Simulation summary

wurtzite zinc selenide(10-10) surface, slab thickness = 13.8 Å / HSE06@PBE / computed minimum direct band gap: 2.634 eV; vs observed: bulk ZnSe (wurtzite, P63mc): band gap 2.8 eV (300 K, direct)
orthorhombic ScGaN₂ [Pmmn] / revTPSS / computed minimum direct band gap: 1.537 eV
hexagonal BN (boron nitride) [P-6m2], 2D sheet, N = 4 layers / WC / computed minimum direct band gap: 4.382 eV; vs observed: BN (hexagonal (h-BN), P63/mmc): smallest direct gap 6.4 eV (film, 300 K, photocurrent spectroscopy)
rhombohedral InAlPSb(11-20) surface [R3m], slab thickness = 4.3 Å / revPBE / computed minimum direct band gap: 1.696 eV
cubic AlN (aluminum nitride) [F-43m], (110) slab, slab thickness = 15.5 Å / HSE06@PBE / computed minimum direct band gap: 4.279 eV; vs observed: AlN (F-43m): smallest direct gap 5.93 eV (film, spectroscopic ellipsometry)
AgInTe2 [I-42d], (110) surface, 6.8 Å film / HSE06@PBE / computed minimum direct band gap: 1.865 eV; vs observed: bulk AgInTe2 (I-42d): smallest direct gap 1.12 eV (300 K, absorption)
alpha-cristobalite silica(001) surface, slab thickness = 5.3 Å / GGA-PBE / computed minimum direct band gap: 3.478 eV; vs observed: bulk SiO2 (P42/mnm): optical gap 8.75 eV (single crystal, 290 K, optical absorption threshold)
trigonal ScInAl₂N₄(11-20) surface [P3m1], slab thickness = 5.0 Å / GGA-PBE / computed minimum direct band gap: 1.284 eV
W3MoS8 [Cm] / GLLB-SC / computed minimum direct band gap: 2.003 eV; vs observed: Mo0.25W0.75S2 (alloy, P63/mmc): optical gap 1.9 eV (1 layer, reflectance contrast at room temperature)
monoclinic Al₄PAs₂Sb(010) surface [Cm], slab thickness = 10.2 Å / optB88-vdW / computed minimum direct band gap: 1.142 eV
fluorite-type strontium chloride [Fm-3m] / PW91 / computed minimum direct band gap: 5.502 eV; vs observed: band gap 7.5 eV
chalcopyrite-type zinc silicon phosphide(110) surface, slab thickness = 5.7 Å / HSE06@PBE / computed minimum direct band gap: 0.931 eV; vs observed: bulk ZnSiP2 (I-42d): smallest direct gap 2.96 eV (300 K, electroreflectance)
rhombohedral CdCl₂ (cadmium chloride) [R-3m], 2D sheet, 1L / PBE0@PBE / computed minimum direct band gap: 6.027 eV; vs observed: bulk CdCl2 (R-3m): band gap 6.4 eV (single crystal, near-normal-incidence reflectance)
beta-indium monoselenide, 2D sheet, N = 2 layers / DFT-LDA / computed minimum direct band gap: 0.967 eV; vs observed: InSe (P63/mmc): band gap 1.34 eV (as the energy of the lowest free exciton, at 17 K, by optical absorption, on a single crystal)
trigonal GaAl₂P₃ [P3m1] / GGA-PBE / computed minimum direct band gap: 2.152 eV
TiSn4S10 [C2/m] / PBE+D3(BJ) / computed minimum direct band gap: 0.657 eV
rhombohedral InGaO₃(11-20) surface [R3c], slab thickness = 10.5 Å / GGA-PBE / computed minimum direct band gap: 1.486 eV; vs observed: bulk InGaO3 (β-Ga2O3 type, C2/m): band gap 3.3 eV (approximate)
orthorhombic Ga₃PAsSb [Imm2] / HSE / computed minimum direct band gap: 1.131 eV
orthorhombic Ga₂AlAs₂Sb(100) surface [Pmn2₁], slab thickness = 8.2 Å / HSE06@PBE / computed minimum direct band gap: 1.660 eV
tetragonal ZrOSe(100) surface [P4/nmm], slab thickness = 3.6 Å / HSE06@PBE / computed minimum direct band gap: 2.742 eV
rutile germania(101) surface [P4₂/mnm], slab thickness = 4.8 Å / HSE06@PBE / computed minimum direct band gap: 5.325 eV; vs observed: bulk GeO2 (rutile, P42/mnm): band gap 4.68 eV
rhombohedral BiSbS₃ [R3m], 2D sheet, N = 3 layers / PBE+D3(BJ) / computed minimum direct band gap: 0.508 eV
rhombohedral K₄ZnAs₂(11-20) surface [R-3m], slab thickness = 5.7 Å / r²SCAN / computed minimum direct band gap: 0.782 eV
monoclinic SnGeBi₄Te₈ [C2/m], 2D sheet, N = 2 layers / HSE06@PBE / computed minimum direct band gap: 0.998 eV
cubic SnS₂ (tin disulfide) [Fd-3m], (001) slab, slab thickness = 10.4 Å / GGA-PBE / computed minimum direct band gap: 0.933 eV; vs observed: bulk SnS2 (CdI2 type, P-3m1): smallest direct gap 2.88 eV (single crystal, forbidden direct transitions, optical absorption)
Al2GeSiO7 [Cm] / revPBE / computed minimum direct band gap: 3.834 eV
BaSrCl4 [P4/mmm], (101) surface, 12.3 Å film / HSE06@PBE / computed minimum direct band gap: 6.531 eV
tetragonal Li₂CaGeO₄ (lithium calcium germanate) [I-42m], (100) slab, slab thickness = 10.3 Å / HSE06@PBE / computed minimum direct band gap: 5.343 eV
Mo2SeS3 [Cm], sheet, 1 layer / HSE06@PBE / computed minimum direct band gap: 2.175 eV
trigonal potassium hexafluorogermanate / HSE06@PBE / computed minimum direct band gap: 8.510 eV
monoclinic ZrSn₂S₆ [C2/m], 2D sheet, 1L / HSE06@PBE / computed minimum direct band gap: 2.427 eV
MoOSe [P213], (001) surface, 5.6 Å film / r²SCAN (remark: doubtful: the cells may differ in a second way, such as a distortion that only some of them made, so their differences needn't come from the stated change) / computed minimum direct band gap: 0.306 eV